[B3LYP] cubic ceric oxide, at the r2SCAN geometry: calculated direct band gap = 3.91 eV; vs measured: smallest direct gap 3.27 eV (cubic fluorite, powder, UV-vis absorption)
[B3LYP] Na6Si3OS8 (P21/c), on the r2SCAN structure: calculated direct band gap = 5.03 eV
[an optimally tuned hybrid with spin-orbit coupling] calomel (mercury monochloride), geometry optimized at the r²SCAN+rVV10 level: calculated direct band gap = 4.74 eV
[PBE+D3] Ca3Fe2Si3O12 garnet: calculated direct band gap = 1.00 eV
[r2SCAN0] Ruddlesden–Popper Sr3Ti2O7 (I4/mmm), at the r2SCAN geometry: calculated direct band gap = 4.77 eV
[r2SCAN+D4] BaFe2Se3 (Pnma): calculated direct band gap = 1.07 eV; vs measured: band gap 0.25 eV (single crystal, 300 K, optical conductivity onset from reflectivity)
[optB86b-vdW] cubic elpasolite Cs2KMnF6: calculated direct band gap = 0.41 eV
[r2SCANh] Tl4Ta2S11 (P-1), geometry optimized at the r²SCAN+rVV10 level: calculated direct band gap = 2.20 eV
[r2SCAN+D3] wurtzite-derived Zn2PN3: calculated direct band gap = 3.92 eV
[LC-ωPBE] disodium trititanate (P2_1/m), at the r2SCAN geometry: calculated direct band gap = 10.32 eV; vs measured: optical gap 3.7 eV (pristine, undoped, UV-vis diffuse reflectance)
[PBE+D3] neodymium orthovanadate (I4_1/amd) (remark: 4f levels left out): calculated direct band gap = 2.96 eV; vs measured: optical gap 3.72 eV (zircon, single crystal, 298 K, direct, from Urbach-edge fit, optical absorption)
[r2SCAN0] chalcopyrite AISe, geometry optimized at the r²SCAN+rVV10 level: calculated direct band gap = 1.79 eV; vs measured: band gap 1.2 eV
[G0W0@r2SCAN, plus r2SCAN's shift by spin-orbit coupling] Cs2AgSbCl6 double perovskite (Fm-3m), on the r2SCAN+rVV10 structure: calculated direct band gap = 3.80 eV
[r2SCANh] tetraboron carbide (Cm), at the r2SCAN geometry: calculated direct band gap = 4.12 eV; vs measured: B4C (icosahedral, R-3m): band gap 2.0 eV
[r2SCANh] Ag6Mo10O33 (P-1): calculated direct band gap = 2.95 eV
[HSE06 hybrid DFT] rutile titanium(IV) oxide: calculated direct band gap = 3.43 eV; vs measured: smallest direct gap 3.2 eV (rutile)